Calculated properties

Crystal & Symmetry & Case & Theory & Remark & Result & expt. \\
\hline
a free-standing (101) film of 2 cation layers cut from anatase (I41/amd) TiO2 & - & bare & r2SCAN+rVV10 & not checked against measurements & ⟨M–O⟩ bond length of 2-coordinated surface O atoms 1.82 Å; mean net Bader charge of surface O coordinated to 2 metal atoms -1.02 e; ⟨M–O⟩ bond length of 3-coordinated surface O atoms 1.96 Å; mean net Bader charge of surface O coordinated to 3 metal atoms -1.21 e & - \\
silver & Fm$\bar{3}$m, cubic & free-standing 1.85 nm thick (100) film, 9 atomic layers, 300 K, current along [001] & PBEsol on rescaled r2SCAN geometries & not checked against measurements & width-normalised Sharvin conductance G$_{Sh}$/W 19.2 G₀/nm; ballistic conductance per unit cross-sectional area 0.814 ×10¹⁵ S/m²; (G$_{bal}$/A)/(G$_{bal}$/A)_bulk 0.935; bulk-normalized conductivity (CRTA, same τ as bulk) 0.896 & - \\
amorphous Si3N4 with 4.3 NH2 and 4.3 NH per nm² & - & C6H6 adsorbed, 1.16 nm² cell, gas at 10 Pa & transition-state theory on rev-vdW-DF2//r2SCAN+rVV10 & not checked against measurements; one patch of a glass that a learned potential made; the slab has a lower form & lg θ$_{eq}$ for molecular adsorption at 250 °C, with no reactions considered -7.2 & - \\
non-crystalline In–Ga–Zn oxide with [In]:[Ga]:[Zn] = 2:1:3 & - & O atom (bonded to 1 In, 1 Ga and 2 Zn; 3.76 Å from the defect) at an O vacancy holding two H (charge +2; as one H on metal and a hydroxyl; the missing O was bonded to 1 In and 3 Zn; nearest metals Zn at 1.7 Å, Zn at 2.2 Å, Zn at 2.2 Å, In at 2.5 Å and Zn at 3.0 Å) & LAK on r2SCAN geometries & such values missed their lab check; a learned potential made the glass & ¹⁷O quadrupole coupling constant (C_Q) 1.76 MHz & - \\
bare ($\bar{1}$11) surface of monoclinic ZrO$_2$ & - & Cl atom (bonded to 2 Zr of the surface) of reacted SiH2Cl2 (split into ClH2Si (on O and Zr) and Cl (on Zr)), coverage 0.75 per nm² & HSE06 ΔSCF on r2SCAN+rVV10 geometries & its lab check passed, but had no case like this; other products may be lower & chlorine 2p3/2 ionisation energy referred to the adsorbate-free surface's vacuum level after calibration against a single measured line 203.32 eV & - \\
Zn$_5$V$_4$ & I4/mmm, tetragonal & - & rev-vdW-DF2 & - & average volume per atom 14 Å3/atom & volume 14.22 Å³/atom (diffraction) \\
the gas-phase ligand exchange Ti(N(CH3)2)4 + Al(CH3)3 → Ti(N(CH3)2)3(CH3) + Al(N(CH3)2)(CH3)2 & - & - & ωB97M-V//ωB97X-D3(BJ) & not checked against measurements & ΔH of reaction at 298 K 2.3 kJ mol⁻¹; reaction Gibbs energy Δ$_r$G at 100 °C and 1 bar 3.6 kJ mol⁻¹; reaction Gibbs energy Δ$_r$G at 200 °C and 1 bar 2.7 kJ mol⁻¹; reaction Gibbs energy Δ$_r$G at 300 °C and 1 bar 1.7 kJ mol⁻¹; reaction Gibbs energy Δ$_r$G at 400 °C and 1 bar 0.5 kJ mol⁻¹ & - \\
(O$_2$)_i in amorphous In–Ga–Zn–O (In:Ga:Zn = 10:1:1) & - & charge 0, as a triplet O2 molecule, with O bonded to In at 2.54 Å, and O bonded to Zn at 2.39 Å & r2SCAN meta-GGA & a learned potential made the glass & distance between the two bonded oxygen atoms 1.219 Å; highest harmonic vibrational frequency of the defect atoms (host fixed) 1451 cm⁻¹; Bader charge averaged over those O atoms -0.11 e & - \\
half-Heusler SnCuMg & - & (110) top surface, current in that plane and perpendicular to [1-10], single crystal with fully diffuse surfaces & r2SCAN + a Boltzmann size-effect model & not checked against measurements; its bulk resistivity comes from a calculation that missed its lab check & resistivity of a 5 nm wide square wire at 295 K 25.4 μΩ·cm; resistivity of a 10 nm wide square wire at 295 K 15.9 μΩ·cm; resistivity of a 20 nm wide square wire at 295 K 10.9 μΩ·cm & - \\
substitutional N on the O site in amorphous Ga-Zn-O (Ga:Zn = 2:1) & - & at an O site originally bonded to Ga at 1.83 Å, Ga at 1.94 Å, Zn at 2.09 Å & HSE06 (relaxed in HSE06) & a learned potential made the glass; not checked against measurements, and a related check on crystals missed; one site in one model & (-1/0) defect level below the bottom of the conduction band 1.42 eV; (-1/0) defect level above the top of the valence band 1.91 eV & - \\
a Si dangling bond (backed by three C) near the interface of nitrided SiO2 on the polar faces of 4H-SiC & - & 0.7 Å into the 4H-SiC from interface 1, the Si face, (0001), of 4H-SiC against nitrided SiO2, total charge 0, reaction: Si• + HF → Si-F + H & HSE06 + transition-state theory with a kT/h prefactor & one path at one site in one model; the reactants have a lower arrangement; not checked against measurements & order of magnitude, log10(k/s⁻¹), of the forward rate with zero-point vibrational energy correction at 125 °C 2.4; order of magnitude, log10(k/s⁻¹), of the forward rate with zero-point vibrational energy correction at 400 °C 6.9 & - \\
rutile-phase TiO$_2$ containing 2 Al in place of Ti and 1 vacant O site per 8 formula units & - & lowest arrangement found, (110) film clamped to the lattice of RuO2, space group Cm, the ideal rutile cell's axes a ≤ b, single domain at 0 K and fixed strain & DFT-LDA & the same calculation in r2SCAN+rVV10 missed its lab check; the cell is polar, so this may be a frozen ferroelectric's response; undoped rutile TiO2 comes out much too soft & lowest eigenvalue of ε(0) 30.8; intermediate principal component of the diagonalized static dielectric tensor 33.0; maximum principal static relative permittivity 75.8 & - \\
bare W(110) & - & reaction Mo(NtBu)2(NMe2)2 → Mo(NtBu)(NMe2)2* + NtBu* (Mo(NtBu)2(NMe2)2 = bis(tert-butylimido)bis(dimethylamido)molybdenum) at a full inhibitor layer of acetylacetone (enol) (bound by Hacac → C5H7O2* + ½ H2; 2.7 per nm²), less one molecule per cell,, 1.48 nm² cell & r2SCAN+rVV10 & the inhibitors move aside, over an unknown barrier & q$_B$(reacting Mo, TS) from Bader charge analysis 1.76 e; q$_B$(reacting N, TS) from Bader charge analysis -1.28 e & - \\
HCl adsorbed on Si(100)-(2×1) with one NH$_2$ and one H per dimer, all NH$_2$ on the same side of the row & - & coverage 0.85 per nm², intact & r2SCAN+rVV10 in VASP & not checked against measurements; at best metastable, as a reacted form is lower in r2SCAN+rVV10 & energy of adsorption, negative when adsorption is favorable -0.25 eV & - \\
intermediate state in Si-O bond cleavage by HF(aq) in SiO$_2$ modeled as the cluster Si(OSiH$_3$)$_2$F-OSiH$_3$ & - & 3 further explicit waters, etchant at 1 mol/L, associative path; at this point: adduct & ωB97M-V/SMD//B3LYP-D4 & - & Wiberg bond order between the central Si and the leaving O 0.65; charge of the central Si in Knizia's intrinsic atomic orbital scheme 1.94 e; partial charge on the leaving oxygen from intrinsic atomic orbital analysis -0.99 e & - \\
Cu$_2$CaSi$_2$ & I4/mmm, tetragonal & (001) top surface, current in that plane and perpendicular to [100], single crystal with fully diffuse surfaces & r2SCAN + a Boltzmann size-effect model & not checked against measurements; its bulk resistivity comes from a calculation that missed its lab check & resistivity of a 5 nm wide square wire at 295 K 39.9 μΩ·cm; resistivity of a 10 nm wide square wire at 295 K 24.3 μΩ·cm; resistivity of a 20 nm wide square wire at 295 K 16.5 μΩ·cm & - \\
reaction ZrI4* → ZrI3* + I* on Si-terminated ZrSi2(021) (axes c < a < b) & - & - & harmonic transition-state theory on optB88-vdW//rev-vdW-DF2 & the same calculation in rev-vdW-DF2 missed its lab check on barriers & log10 of the forward rate coefficient in s⁻¹ at 200 °C 11.3; log10 of the forward rate coefficient in s⁻¹ at 300 °C 11.5; log10 of the forward rate coefficient in s⁻¹ at 400 °C 11.6; log₁₀(k_−1/s⁻¹), reverse step, per site with θ = 1 for each reacting adsorbate, T = 300 °C 4.6; log10 of the reaction probability per gas-surface collision at 300 °C 0.0 & - \\
unsupported 5-cation-layer HfO$_2$ (001) slab cleaved from the centrosymmetric orthorhombic Pbcn phase & - & indexed on a 4.9 × 5.7 × 5.2 Å cell, bare & HSE06 on r2SCAN+rVV10 geometries & not checked against measurements & γ$_{surf}$ (mean of both faces) 1.7 J/m2; energy measured from that of the bulk P21/c monoclinic structure 643.3 meV per cation; polymorph energy of the bulk from which the slab was cut, measured from the monoclinic (P21/c) bulk 65.5 meV per cation; magnitude of the vacuum-level offset between the two faces 0.00 eV & - \\
gas-phase dissociative ionization e⁻ + Se(NH2)(NEtMe) → Se(NEtMe) + NH2⁺ + 2 e⁻ & - & - & ωB97M-V//ωB97X-D3(BJ) & not checked against measurements & thermochemical threshold at 0 K 13.31 eV & - \\
a regular Si-Si bond with added S near the interface of SiO2 on Si(001) (model 2) & - & 1.9 Å into the Si from interface 1 & HISS & one site in one model; one charge is only metastable; the passivant doesn't stay bonded at the defect; the defect moves or rebonds away from this site; the same calculation in HSE06 missed its lab check & E(+2/0) − E$_V$, with E$_V$ of Si -0.24 eV; E(+1/0) − E$_V$, with E$_V$ of Si -0.49 eV & - \\
aluminum nitride & - & ($\mathrm{N_{i}}$–$\mathrm{N_{i}}$) defect complex, charge 0 & r2SCAN meta-GGA & such values missed their lab check, which had only other elements & initial-state Al 2p core-level shift ΔE$_B$ with respect to the perfect crystal for the atom at 4.1 Å from the defect centre -0.45 eV & - \\
single Mn adatom on a free-standing pristine 1H-MoTe$_2$ monolayer & - & where it lands & r2SCAN+rVV10 & this method missed its lab check & out-of-plane distance from the center plane of the sheet 3.59 Å & - \\
the gas-phase reaction Ni(Me-amd)2 → Ni(Me-amd) + Me-amd & - & Me-amd: N,N'-dimethylacetamidinato & r2SCAN-D4//PBE0-D3(BJ) & not checked against measurements & bond dissociation enthalpy (BDE) at 298 K 368.8 kJ mol⁻¹ & - \\
HfZrO4 & Pc & interstitial H, polar orthorhombic phase, Hf and Zr in alternate (001) planes, charge 0, spin 1/2, about C1 symmetry, nucleus: Zr with 7 O at 2.05 to 2.25 Å, 3.53 Å from the atom with the most spin & PBEsol on HSE06 geometries & this charge is never the stable one & Voronoi atomic spin population ρ 0.027 electrons & - \\